Calculated properties

Q: What does the Hubbard-I limit (on PBEsol, with multiplets scaled to measurement) give for monoclinic EuMoO₃N (Cc)?
A: The valence of the lanthanide in the Hubbard-I limit is 3 and the charge-transfer energy from the filled bands to the 4f shell is 2.6 eV.